Calculations on Al3In5 in Amm2 with vdW-DF-C09 yield a N(E) within ~0.4 eV of EF of 0.464 states/eV per atom.

Calculations on TbCuP2 in I-4m2 with DFT-PBEsol yield a mass per unit volume of 6.935 g/cc, an average nearest-neighbour interatomic distance of 2.412 Å, a length of lattice vector a of 3.819 Å, a lattice parameter c of 9.339 Å and an average distance from the Tb site to its 12 nearest neighbors of 2.953 Å.

Calculations on SiSSe in C2/m (-4.5% (001) biaxial strain) with r²SCAN+D3(BJ) yield a strain energy of 27.01 meV atom⁻¹ and an average in-plane stress (tensile positive) of -4.029 GPa.

Calculations on Sn₃SrS₄ in R3̄m with LAK yield a heat of formation of -0.9 eV atom⁻¹.

Calculations on GaAlSb2 in Pmc21 with DFT (LDA) yield a lowest zone-centre optic mode frequency (negative when imaginary) of 38.19 cm⁻¹.

With DFT-r2SCAN, we obtain for Hf2MnPd in Fm-3m a bulk elastic modulus of 170 GPa.

With PET-OMAD-S (machine-learned potential), we obtain for SnIn₅Ni₆ in R32 (under +1.5% shear between [0001] and [11̄00]) a strain energy of 0.704 meV atom⁻¹ and a τ of 0.877 GPa.

With DFT-PBEsol, we obtain for W₃IrO₈ in Immm a θD from the mean sound velocity of 458.7 K.

Calculations on Bi₂Ca₅O₂ in P4/mmm with DFT-PBEsol yield a θD from the mean sound velocity of 299.2 K.

Calculations on Ni₃Mo in Pm3̄n with MACE-MPA-0 (machine-learned potential) yield a volume per atom of 12 Å3/atom. When Ni3Mo (Pmmn) is measured, the volume is 11.90 Å³/atom (diffraction).

Calculations on ordered Mg₀.₇₅Zn₀.₂₅S₀.₂₅Te₀.₇₅ in R3m with DFT-PBEsol yield a conduction-band effective mass of 0.18 m_e.

Calculations on ordered TaAs₀.₂₅P₁.₇₅ in P1 with HISS yield a calculated Eg of 0.0 eV.